Simulation summary

Within HSE06 hybrid DFT, ZnGa7Al7PbAs16 (C2) is found to have a volume of 23.4 Å³/atom.
Within r2SCAN+rVV10, Ru2GaP (P2_1) is found to have a volume of 13.6 Å³/atom.
Within r2SCAN meta-GGA, Re5RuN2 (P2/m) is found to have a volume of 12.1 Å³/atom.
Sr2Ca5Zn2As2Se6 (P-3m1) was studied in r2SCAN+rVV10, where its volume equals 25.2 Å³/atom.
Within r2SCAN0, Rb2Y3BO4N2 (R-3m) is found to have a volume of 15.9 Å³/atom.
Within r2SCAN meta-GGA, HoCoGe2 (Cmcm) is found to have a volume of 17.2 Å³/atom.
Within r2SCAN meta-GGA, Ti2AgC (P2_1/m) is found to have a volume of 14.0 Å³/atom.
TiAg3 (P6_3/mmc) was studied in OFR2, where its volume equals 16.7 Å³/atom.
Ag8In3O6 (P-3) was studied in r2SCAN meta-GGA, where its volume equals 14.6 Å³/atom.
GGG garnet was studied in r2SCAN meta-GGA, where its volume equals 11.8 Å³/atom. In the lab, it shows a volume of 11.87 Å³/atom (diffraction).
AcTh3Ru4 (P2_1/m) was studied in r2SCAN meta-GGA, where its volume equals 23.1 Å³/atom.
Within r2SCAN meta-GGA, beta-plumbous oxide (Pbcm) is found to have a volume of 20.5 Å³/atom. When it is measured, the volume is 19.30 Å³/atom (diffraction).
Within r2SCAN meta-GGA, rocksaline MgWN2 is found to have a volume of 9.9 Å³/atom.
Co5PtAu6O12 (P-31m) was studied in r2SCAN+U, where its volume equals 12.3 Å³/atom.
CsTiTe2 (R-3m) (no spin) was studied in r2SCAN+rVV10, where its volume equals 32.0 Å³/atom.
NaBa3BiO6 (R-3c) was studied in GGA-PBEsol, where its volume equals 16.9 Å³/atom.
Within r2SCAN meta-GGA, Ag2SO2 (P2_13) is found to have a volume of 15.4 Å³/atom.
Li3PtAl (R3m) was studied in r2SCAN meta-GGA, where its volume equals 14.7 Å³/atom.
La2NiSi (P2_1/m) was studied in r2SCAN meta-GGA, where its volume equals 24.1 Å³/atom.
Within r2SCAN meta-GGA, tricalcium dinitride (P-3m1) is found to have a volume of 17.1 Å³/atom.
Be3GePN5 (Pna2_1) was studied in r2SCAN meta-GGA, where its volume equals 8.4 Å³/atom.
Bi3Mn2SbSeS7 (Cm) was studied in r2SCAN+rVV10, where its volume equals 23.7 Å³/atom.
Cs3Cu6Ti2ReTe4Se8 (P1) was studied in r2SCAN meta-GGA, where its volume equals 31.9 Å³/atom.
Within r2SCAN meta-GGA, NdCo2Al (Pmma) is found to have a volume of 18.0 Å³/atom.